ZrCdTeO6 (space group P312, no. 149) | r²SCAN+U, scaled to measurement | energy of Mn²⁺'s emission from r2SCAN+U 2.33 eV
(210)-oriented AlVMn2 surface (space group Fm-3m, no. 225) | DFT (r2SCAN) | work function 4.03 eV
(111)-oriented Ni3CoGe8 surface (space group Pm-3m, no. 221), spin-paired calculation | RPBE | surface energy 0.57 J/m2
(001)-oriented Mg7Tm surface (space group Cmcm, no. 63) | RPBE | adsorption energy of H by RPBE -0.51 eV
Bi2(SeO3)2(SeO4) (space group C2/c), (110) surface | band alignment in G0W0 (on r²SCAN's bands) | ionisation energy by G0W0 8.50 eV | electron affinity by G0W0 2.78 eV
(010)-oriented CdAg2SiTe3Se surface (space group P1, no. 1) | DFT (r2SCAN) | surface energy 0.26 J/m2
CrFeY2O6 (space group P21/c, no. 14) | hybrid DFT (HSE06) | computed band gap 3.04 eV
Cr2B3 (space group Cmcm, no. 63), spin-paired calculation | DFT (r2SCAN) | volume 7.7 Å³/atom; vs experimental value: Cr2B3 (Cmcm): volume = 8.10 Å³/atom (diffraction)